| formula | symmetry | case | method | remark | result | lab value |
|---|---|---|---|---|---|---|
| Zr2Zn2GaSn | P-6m2 | - | WC | - | D(E) averaged from about 0.2 eV below to about 0.2 eV above EF 0.311 states/eV per atom | - |
| ZrSnS3Se | #156 | - | BEEF-vdW | - | atomic volume 26.1 Å3/atom | - |
| CuAu2Zn | #123 | - | MACE-MPA-0 (machine-learned potential) | - | G_VRH 24.14 GPa; VRH-averaged elastic modulus E 67.99 GPa; stiffness matrix element C11 165.5 GPa; stiffness matrix element C12 83.72 GPa; stiffness matrix element C13 120.8 GPa; stiffness matrix element C33 132.3 GPa | - |
| YBS3 | C2/m | +1.5% biaxial strain in the (001) plane | r2SCAN+D3(BJ)-ATM | - | strain energy 3.543 meV per atom; mean in-plane stress σ∥ (positive = tensile) 2.104 GPa | - |
| In2ZrF6 | #12 | - | SCAN+rVV10 | - | me* 2.17 m_e | - |
| Co2Ni2AsP | #74 | - | r2SCAN | - | maximum zone-centre phonon frequency ω_max of the modelled cell 455.9 1/cm | - |
| In2Al2AsSb3 | #25 | - | PBEsol | - | me* 0.04 m_e | - |
| Ca3SeC3 | P-6m2 | +2% biaxial strain in the (0001) plane, other dimensions held | rev-vdW-DF2 | - | computed direct band gap 1.780 eV | - |
| In2S2Se | I41md | - | sX-LDA | - | computed direct band gap 2.234 eV | - |
| PtTe | #166 | +1.2% uniaxial strain along [1-100] | r2SCAN+D3(BJ) | - | atomic volume 22.9 Å3/atom | unstrained PtTe (R-3m): volume 22.65 Å³/atom (diffraction) |
| V2TaNbC4 | #47 | - | r2SCAN | - | computed E_gap 0.00 eV | - |
| Ti2Al3 | #83 | - | LDA | - | D(E) averaged from about 0.2 eV below to about 0.2 eV above EF 0.607 states/eV per atom | - |
| BeTe | F-43m | -1.5% uniaxial strain along [110] | CAM-B3LYP | - | computed E_gap 5.35 eV | unstrained BeTe (F-43m): band gap 2.8 eV |
| LaMnFeGe2 | #119 | - | MS1 | - | D(E) averaged from about 0.2 eV below to about 0.2 eV above EF 0.580 states/eV per atom; spin polarization around the Fermi energy -2.56 %; maximum site-projected spin moment 3.668 μ_B | - |
| Pb3CdS2Se2 | #160 | +3.6% shear strain between [11-20] and [1-100] | PBEsol | - | strain energy 2.254 meV per atom; shear stress σs 0.785 GPa | - |
| HfZnIn | #194 | - | HSE06 | - | D(E) averaged from about 0.2 eV below to about 0.2 eV above EF 0.246 states/eV per atom | - |
| Bi2ScAlO6 | #148 | - | r2SCAN+rVV10 | - | atomic volume 12.1 Å3/atom | - |
| YCo2Ge2 | #139 | +3% biaxial strain in the (001) plane | WC | - | D(E) averaged from about 0.2 eV below to about 0.2 eV above EF 0.933 states/eV per atom | - |
| magnesium carbodiimide | #166 | +2% uniaxial strain along [0001] | r2SCAN | doubtful | Tr(κL)/3 at 300 K 26.93 W/m-K; lattice thermal conductivity κL along c at 300 K 32.32 W/m-K; average κL at 300 K (isotopically pure) 28.12 W/m-K | - |
| BaCuBSe3 | #12 | at 2 GPa | HSE06 | - | computed E_gap 1.63 eV | - |
| BeZn3S2Se2 | #160 | - | r2SCAN | - | lowest Γ-point phonon frequency excluding acoustic modes (imaginary reported as negative) 50.67 1/cm; one-third of the trace of the high-frequency dielectric tensor 5.720; directionally averaged long-wavelength refractive index 2.392; signed birefringence (nε − nω) 0.015 | - |
| Mg3Ag2In | #123 | - | SG4 | - | bulk modulus B0 61 GPa | - |
| AgAl2S3I | #8 | on the lattice of AgGa2S3I | r2SCAN | - | lowest Γ-point phonon frequency excluding acoustic modes (imaginary reported as negative) 29.50 1/cm | - |
| KNaZn2P2 | P-3m1 | - | PET-OMat-S (machine-learned potential) | - | E_form -0.45 eV per atom | - |